{"formula": "strontium cadmium oxide (Sr5CdO6)", "sg": "Pmmm", "case": "neutral Sr vacancy (site 3 of 3), 24-atom simulation cell, with respect to the elemental phases", "xc": "DFT-PBEsol", "defect formation enthalpy ΔHf [eV]": 7.83}
{"formula": "ordered W0.75Mo0.25O3", "sg": "P4", "case": "substitutional N on the O site (site 4 of 6), doped with 4.17% nitrogen", "xc": "AM05", "calculated gap between the highest occupied and lowest unoccupied levels [eV]": 0.000}
{"formula": "ordered Si0.5Ge0.25Sn0.25", "sg": "P3m1", "case": "(11-20) surface, H-terminated 4.0 Å slab", "xc": "DFT-PBEsol", "IP [eV]": 5.41}
{"formula": "Pd-Ni compound PdNi", "sg": "R-3m", "xc": "PET-OMat-S (machine-learned potential)", "volume per atom [Å³ per atom]": 13.3}
{"formula": "ScTaS6", "sg": "Pm", "case": "neutral Sc vacancy, 32-atom cell", "xc": "r2SCAN+D3(BJ)", "net μ_spin per cell [μB]": 1.002, "maximum spin magnetic moment on a single atom [μB]": 0.100}
{"formula": "NiAs-type SnCu", "sg": "P63/mmc", "xc": "DFT-PBEsol", "lattice parameter a [angstrom]": 4.113, "lattice constant c [angstrom]": 5.005, "lab value": "a = 4.198, c = 5.096 Å (NiAs type, 298 K)"}
{"formula": "Ta2Nb2CN3", "sg": "P3m1", "case": "(11-20) surface, 7.5 Å film", "xc": "DFT (r2SCAN)", "work function φ [eV]": 4.36}
{"formula": "ordered Sc0.6In0.4N", "sg": "Immm", "case": "(010) surface, 9.1 Å thick layer", "xc": "RPBE", "CBM depth below vacuum [eV]": 2.82}
{"formula": "Al5InAs5P", "sg": "Cm", "xc": "PBEsol+D3", "remark": "doubtful", "effective mass of electrons [m_e]": 0.32}
{"formula": "niobium tungsten telluride (NbWTe4)", "sg": "P-6m2", "case": "neutral Nb vacancy, 24-atom host supercell", "xc": "DFT-PBE", "density of states N(E) averaged over approximately EF ± 0.4 eV [states/eV per atom]": 0.336}
{"formula": "orthorhombic molybdenum monoboride", "case": "(001) surface, 9.2 Å thick layer", "xc": "DFT-PBEsol", "work function φ [eV]": 4.40}
{"formula": "LiSbSe2", "sg": "P21/m", "xc": "DFT-PBE", "remark": "doubtful", "G_VRH [GPa]": 15.73, "E_VRH [GPa]": 38.76, "VRH Poisson's ratio": 0.232, "longitudinal sound speed in the polycrystalline material [km s⁻¹]": 3.064, "polycrystalline shear wave velocity [km s⁻¹]": 1.810, "θD^el [K]": 204.8}
{"formula": "infinite-layer CaCuO2", "case": "substitutional Sr on the Ca site, 1 out of 8", "xc": "DFT-PBE", "ΔE_sub [eV]": 0.33}
{"formula": "Cu3Au-type Au3Li", "xc": "DFT-PBE", "average band velocity magnitude at EF [10⁵ m/s]": 9.643}
{"formula": "strontium magnesium niobate", "sg": "P-3m1", "xc": "PW91", "remark": "doubtful: it includes the strain energy of another functional's geometry", "ΔHf [eV per atom]": -2.96}
{"formula": "pyrite iridium oxide", "xc": "MS2", "density of states N(E) averaged over approximately EF ± 0.4 eV [states/eV per atom]": 0.624}
{"formula": "MgZnO2", "sg": "R3m", "case": "Mn substituting for Zn, 1 in 7", "xc": "DFT-PBE", "lattice parameter a [angstrom]": 3.275, "lattice constant c [angstrom]": 15.95, "mean dopant-site bond length (CN = 4) [angstrom]": 2.049, "relative change in volume per atom [%]": 0.556}
{"formula": "1T-HfSe2", "sg": "P-3m1", "xc": "SCAN", "calculated largest eigenvalue gap in the neighborhood of the Fermi level [eV]": 0.603, "calculated gap between the highest occupied and lowest unoccupied levels [eV]": 0.603, "lab value": "band gap 1.24 eV (300 K, transmittance and thermoreflectance)"}
{"formula": "ordered Mo0.75W0.25Si2", "sg": "Immm", "case": "(010) surface, 11.7 Å thick layer", "xc": "DFT-PBEsol", "density of states N(E) averaged over approximately EF ± 0.2 eV [states/eV per atom]": 0.372}
{"formula": "HfTiSi2", "sg": "Pmn21", "case": "(100) surface, 7.4 Å film", "xc": "DFT-PBEsol", "remark": "doubtful: it includes the strain energy of another functional's geometry", "surface formation energy [J/m2]": 2.12}
{"formula": "Th-Al compound ThAl2", "sg": "Fd-3m", "case": "substitutional Ge on the Al site, 1 out of 16", "xc": "r2SCAN+rVV10", "ΔE_sub [eV]": -0.03}
{"formula": "WMoS3Se", "sg": "Cm", "case": "sheet, 1 layer", "xc": "DFT (r2SCAN)", "remark": "doubtful", "CBM depth below vacuum [eV]": 4.17}
{"formula": "Hf2CN", "sg": "P4/mmm", "case": "neutral Hf vacancy (next to 2 C and 4 N), 32-atom simulation cell, with respect to the elemental phases", "xc": "DFT (r2SCAN)", "defect formation enthalpy ΔHf [eV]": 4.11}
{"formula": "HfZrSi2O8", "sg": "I-4", "case": "neutral Hf-on-Si antisite (site 2 of 2), 24-atom cell, from the pure elements", "xc": "DFT (r2SCAN)", "remark": "doubtful: it includes the strain energy of another functional's geometry", "defect formation enthalpy ΔHf [eV]": -1.73}
{"formula": "SnSi3", "sg": "P-4m2", "case": "neutral Li interstitial, 32-atom cell, Si-rich", "xc": "DFT-PBE", "defect formation enthalpy ΔHf [eV]": 0.07}
{"formula": "Cu2WP2Cl2", "sg": "Fmm2", "case": "sheet, 4 layers", "xc": "r2SCAN+D3(BJ)", "remark": "doubtful", "work function φ [eV]": 3.77}
{"formula": "w-boron nitride", "sg": "P63mc", "case": "neutral antisite N on the B sublattice, 36-atom supercell, N-rich conditions", "xc": "PBE+D3", "remark": "doubtful: it includes the strain energy of another functional's geometry", "defect formation enthalpy ΔHf [eV]": 6.53}
{"formula": "hafnium oxysulfide", "sg": "P213", "case": "(001) surface, 11.3 Å thick layer", "xc": "HSE06@PBE", "calculated lowest direct band-gap energy E_dir [eV]": 3.353}
{"formula": "CrMo3C2N2", "sg": "P-6m2", "case": "neutral antisite N on the C sublattice, 32-atom host supercell", "xc": "DFT-PBEsol", "density of states N(E) averaged over approximately EF ± 0.4 eV [states/eV per atom]": 0.410}
{"formula": "InGa3As4", "sg": "R3m", "case": "Si substituting for Ga (site 2 of 3), 1 in 12", "xc": "DFT-PBE", "lattice parameter a [angstrom]": 4.156, "lattice constant c [angstrom]": 40.64, "mean dopant-site bond length (CN = 4) [angstrom]": 2.466, "relative change in volume per atom [%]": 0.418}
{"formula": "Ni-Cu-Al compound NiCuAl", "sg": "P3m1", "xc": "EAM (force field)", "remark": "doubtful: it relaxed to a cell whose proportions differ from the given one's by over 8%", "G_VRH [GPa]": 24.65, "E_VRH [GPa]": 65.87, "elastic stiffness c11 [GPa]": 109.5, "elastic stiffness c12 [GPa]": 48.84, "elastic stiffness c13 [GPa]": 38.97, "elastic stiffness c33 [GPa]": 131.0}
{"formula": "ordered Ge0.5Si2.5N4", "sg": "Pm", "case": "substitutional O on the N site (site 3 of 8), 1 out of 16", "xc": "DFT-PBEsol", "lattice parameter a [angstrom]": 7.738, "cell parameter along the b axis [angstrom]": 2.925, "mean dopant-site bond length (CN = 3) [angstrom]": 1.858, "relative change in volume per atom [%]": 1.161}